Simulation summary

| formula | space group | case | observed | method | remark | volume [Å³ per atom] |
|---|---|---|---|---|---|---|
| Mn3B4 | Immm | +1% isotropic strain within the (010) plane | unstrained Mn3B4 (Immm): volume 8.24 Å³/atom (diffraction) | SevenNet-0 (machine-learned potential) | - | 8.1 |
| Sr2Cu2Al | R-3m | -1.2% isotropic strain within the (0001) plane | - | GGA-PBEsol | - | 27.9 |
| ScAuGa | P-62m | - | - | HSE12s | - | 18.3 |
| ordered Ta0.5Nb0.5Ir3 | P-6m2 | +1.5% isotropic strain within the (0001) plane | - | SevenNet-0 (machine-learned potential) | - | 15.3 |
| Cs2KTiF6 | Fm-3m | - | volume 18.93 Å³/atom (diffraction) | r²SCAN | - | 18.8 |
| PuIr3B2 | P6/mmm | +1.6% isotropic strain within the (0001) plane | - | r²SCAN | - | 13.8 |
| Fe7Ga | I4/mmm | - | - | HSEsol | doubtful | 12.2 |
| ordered Mg0.25Zn0.75O | Pm | uniaxial strain ε = -0.75% along [001] | - | rigid-ion Morse (force field) | - | 11.7 |